Task: estimate the PBEsol result for rock-salt AgCl (Fm-3m).
Answer: lattice constant a 5.447 Å, density 5.889 g/cm³, mean distance to the nearest neighbour 2.724 Å and shortest distance between two atoms 2.724 Å
In experiments on it, a = 5.55 Å and the density is 5.56 g/cm³ (cerargyrite, given as specific gravity).

Q: What does r2SCAN give for InGa2As3 (Pm)?
A: The lattice constant a is 7.132 Å, the lattice constant b is 4.110 Å and the lattice constant c is 10.08 Å.

Task: estimate the PBEsol result for Si_Ga in InGaO3 (R-3) (Si doping level: 25%).
Answer: lattice constant a 5.203 Å, lattice constant c 14.28 Å, mean distance from the doped site to its 6 nearest neighbours 1.846 Å and change in volume per atom -0.366 %

Task: estimate the PBEsol result for O_N (site 7 of 7) in YSc3In3N7 (R3m) (O doping level: 4.76%).
Answer: lattice constant a 3.268 Å, lattice constant c 55.41 Å, mean distance from the doped site to its 6 nearest neighbours 2.385 Å and change in volume per atom -0.096 %